Calculated properties

* CsMgSbBr6 (P312), under 3 GPa: HSE06 hybrid DFT (remark: without LO-TO splitting) highest-frequency Γ mode without LO–TO splitting 269 cm^-1
* ZnMoN2 (P63mc), +3% (10-10) biaxial strain, out-of-plane dimension fixed: r2SCAN meta-GGA (remark: without LO-TO splitting) highest-frequency Γ mode without LO–TO splitting 775 cm^-1
* InGa2NSb2 (Cm): DFT (PBEsol) (remark: without LO-TO splitting) highest-frequency Γ mode without LO–TO splitting 550 cm^-1
* Au6In (P4/mmm): SevenNet-l3i5 (machine-learned potential) (remark: without LO-TO splitting) highest-frequency Γ mode without LO–TO splitting 135 cm^-1
* HfPdCuSi2 (I-4m2): DFT (PBEsol) (remark: without LO-TO splitting) highest-frequency Γ mode without LO–TO splitting 545 cm^-1
* magnesium oxide (P42/mnm): SOGGA (remark: without LO-TO splitting) highest-frequency Γ mode without LO–TO splitting 606 cm^-1; vs experiment: MgO (rocksalt, Fm-3m): highest zone-centre phonon 396.5 cm⁻¹ (single crystal, 295 K, infrared reflectance)
* Co2FeZn (P4/mmm): DFT (PBEsol) (remark: without LO-TO splitting) highest-frequency Γ mode without LO–TO splitting 306 cm^-1
* HfPb2 (P4/nmm), on the lattice of HfSb2: HSE06 hybrid DFT (remark: without LO-TO splitting) highest-frequency Γ mode without LO–TO splitting 160 cm^-1